Calculated properties

Task: estimate the r2SCAN result for NiAs-type MnSb in P6_3/mmc.
Answer: volume 22 Å³ per atom
In experiments on it, the volume is 21.26 Å³/atom (diffraction).

Q: What does r2SCAN give for a neutral O vacancy in monoclinic BaBiO3 in C2/m (O-rich)?
A: The formation energy is 1.8 eV.

Q: What does the study of adsorption in HSE06 (starting from r2SCAN's structures) give for the (100) face of Nb14S5 in Pnma?
A: The adsorption energy of H by HSE06 is -1.18 eV.

Task: estimate the r2SCAN result for the (0001) face of Cu2P2Y in P-3m1.
Answer: surface energy 0.7 J/m²